Simulation summary

* triclinic Mo7O32SeZr4 (space group P1): r2SCANh computed VBM–CBM gap 4.01 eV
* cubic perovskite BaO3Sn: PBE0 average volume per atom 14.0 Å^3/atom; vs experiment: volume 13.87 Å³/atom (diffraction)
* Y4Ir2Cl (space group R-3m): r2SCAN+D4 modulus of elasticity in shear 19 GPa, Young's modulus 50 GPa
* Sc4Mg3Fe (space group P4/mmm): DFT (r2SCAN) (remark: the magnetic order is undecided) maximum local moment m_max 2.18 μ_B, magnetic polarization J 0.00 T, magnitude of the spin polarization at the Fermi level 0.00 %, energy advantage of parallel spin alignment over the best alternative arrangement 0.0 meV per magnetic atom
* CuAuSn (space group F-43m): DFT (r2SCAN) ΔH_f -0.02 eV atom⁻¹
* X1-La2O5Si: an estimate of Ce³⁺'s light (r2SCAN+U ΔSCF and a learned potential's force constants) estimated Stokes shift for trivalent cerium 0.16 eV, estimated PL linewidth of each Ce(III) doublet component at T = 300 K 164 meV
* (40-1)-oriented monoclinic Ga2O6Ti7 surface (space group C2/m): DFT (r2SCAN) ΔE_ads of undissociated H2 at the r²SCAN level -0.48 eV
* (0001)-oriented trigonal Al2Zn surface (space group P-3m1): DFT (r2SCAN) (remark: on the Al side of (0001), next to Al) r²SCAN co-adsorption energy of adjacent CO2 fragments -1.72 eV
* ilmenite-type ZnSnO3 (space group R-3): hybrid DFT (HSE06) computed E_g^dir 3.50 eV, ρ_calc 6.75 g/cc, decomposition energy ΔE_d (compound minus competing phases) 60 meV/atom; vs experiment: optical gap 3.7 eV (at an unstated temperature, by optical absorption)
* (001)-oriented tetragonal CaNi2Si2 surface (space group I4/mmm): RPA, on RPBE's structures RPA adsorption energy of CO -1.05 eV
* Zr8C2O (space group C2/m): DFT (r2SCAN) net spin moment 0.00 μB per atom
* monoclinic BaF8Y2 (space group C2/m): r2SCAN+rVV10 computed VBM–CBM gap 7.94 eV
* KHg(NO3)Cl2 (space group P63/mmc), (0001) surface: HSE06, with the vacuum from r2SCAN+rVV10 HSE06 ionization potential 7.46 eV, HSE06 electron affinity of the most stable surface 2.56 eV
* (11-26)-oriented hexagonal Ba3Bi2MgO9 surface (space group P63/mmc): r2SCAN+rVV10 (remark: may be polar) surface formation energy 1.20 J/m^2
* orthorhombic N2Ti4Zn (space group Cmcm): DFT (r2SCAN) ΔH_f -1.28 eV atom⁻¹
* cubic Ge7Sn (space group P-43m), nitrogen interstitial (N_i): DFT (r2SCAN) (remark: with the framework broken) interstitial nitrogen binding energy -1.88 eV